Calculated properties

| Formula | Symmetry | System | experiment | Functional | Result |
|---|---|---|---|---|---|
| tetragonal BrCs₂IO₈ | I4̄m2 | +0.5% biaxial strain in the (001) plane | - | DD-RSH-CAM | calculated minimum direct band gap 8.161 eV |
| InGaAl2N4 | C2/m | at 5 GPa | - | HSE06 | calculated minimum direct band gap 3.634 eV |
| N | Immm | at 1.5 GPa | N2 (Pa-3): optical gap 8.5 eV (film, 6 K, VUV absorption) | PBE0 | calculated minimum direct band gap 10.05 eV |
| rhombohedral BiRbSTe | R3m | on the lattice of CsBiSTe | - | GW (G₀W₀@r2SCAN) | calculated minimum direct band gap 2.186 eV |
| orthorhombic SrHfO₃ (strontium hafnium oxide) | Imma | - | SrHfO3 (Pnma): band gap 6.1 eV (film, spectroscopic ellipsometry) | r2SCAN0 | calculated minimum direct band gap 6.896 eV |
| t-elemental selenium | - | -0.75% uniaxial strain along [1-100] | unstrained Se (P3221): smallest direct gap 1.95 eV (at an unstated temperature) | HSE06+D3 | calculated minimum direct band gap 2.378 eV |
| rhombohedral CdSeTe₄Zn₄ | R3m | - | - | r2SCAN | calculated minimum direct band gap 0.824 eV |
| orthorhombic GeO₄Pb | Pnc2 | on the lattice of SnGeO4 | - | HSE06 | calculated minimum direct band gap 2.436 eV |
| rhombohedral BaGeO₃ (barium metagermanate) | R3̄ | +1% biaxial strain in the (11-20) plane | - | r2SCAN | calculated minimum direct band gap 4.281 eV |
| AgCd2InSe2S2 | Fmm2 | - | - | HSE06 | calculated minimum direct band gap 1.473 eV |
| orthorhombic ordered Mg₀.₅Hg₀.₅S | Pmn2₁ | - | - | HSE06 | calculated minimum direct band gap 2.673 eV |
| rhombohedral MgPb₄SSe₄ | R3m | - | - | AM05 | calculated minimum direct band gap 1.224 eV |
| rhombohedral Mg₂Se₂Te₃Zn₃ | R3m | - | - | HSE06 | calculated minimum direct band gap 1.859 eV; hole effective mass (harmonic mean over directions) 0.319 mₑ |
| orthorhombic BaHgSe₂ (barium mercury selenide) | Amm2 | -1% uniaxial strain along [100] | unstrained BaHgSe2 (Pmc21): band gap 1.56 eV (optical diffuse reflectance spectroscopy) | LDA | calculated minimum direct band gap 1.371 eV |
| cubic ordered Mg₀.₇₅Hg₀.₂₅Te | P4̄3m | at 6 GPa | - | HSE06 | calculated minimum direct band gap 2.190 eV |
| LiCd2GaSe4 | I-4 | - | - | HSE06 | calculated minimum direct band gap 2.236 eV |
| orthorhombic Au₂CdS₄Si | Pmn2₁ | on the lattice of Au2ZnSiS4 | - | HSE06 | calculated minimum direct band gap 2.646 eV |
| rhombohedral Na₃Ag₃Sb₂ (sodium silver antimonide) | R3̄m | - | - | HSE06 | calculated minimum direct band gap 1.047 eV |
| CsKCdO2 | C2/m | - | - | LDA | calculated minimum direct band gap 0.766 eV |
| hexagonal N₂SeZr₂ | P6₃/mmc | - | - | r2SCAN | calculated minimum direct band gap 1.865 eV |
| CCl2F2 | Fdd2 | at 6 GPa | - | HLE17 | calculated minimum direct band gap 5.980 eV |
| Be3ZnTe4 | P-43m | - | - | SCAN0 | calculated minimum direct band gap 3.472 eV |
| monoclinic Na₂S₃SeSnZn | Cm | - | - | B1WC | calculated minimum direct band gap 2.185 eV |
| trigonal CsKNaAs (cesium potassium sodium arsenide) | P3̄m1 | on the lattice of CsKNaP | - | DSH | calculated minimum direct band gap 1.082 eV |
| monoclinic Cd₃Se₃TeZn | Pm | -1.6% biaxial strain in the (010) plane | - | HSE06 | calculated minimum direct band gap 1.646 eV; energy difference ΔE with respect to the unstrained lattice 3.514 meV per atom; mean in-plane normal stress in the tension-positive convention -1.200 GPa |
| rhombohedral CdGeIn₄O₈ | R3m | - | - | LDA | calculated minimum direct band gap 1.075 eV |
| rhombohedral ordered Si₀.₅Ge₀.₅ | R3̄m | +1.5% biaxial strain in the (0001) plane | - | r2SCAN | calculated minimum direct band gap 0.561 eV |
| monoclinic Cl₂F₂Ti | P2/c | at 4.5 GPa | - | rVV10 | calculated minimum direct band gap 2.538 eV |
| monoclinic Ca₂PbBr₆ (calcium lead bromide) | C2/m | +2.4% biaxial strain in the (001) plane | - | HSE06+D3(BJ) | calculated minimum direct band gap 4.249 eV; energy difference ΔE with respect to the unstrained lattice 3.797 meV per atom; mean in-plane normal stress in the tension-positive convention 0.758 GPa |
| IrAlS | Pmn21 | - | - | TASK | calculated minimum direct band gap 1.213 eV |
| orthorhombic Cd₂ZnS₃ (cadmium zinc sulfide) | Cmc2₁ | - | - | GW (G₀W₀@r2SCAN) | calculated minimum direct band gap 2.494 eV |
| monoclinic InSSe | P2₁/c | - | - | TASK | calculated minimum direct band gap 2.537 eV |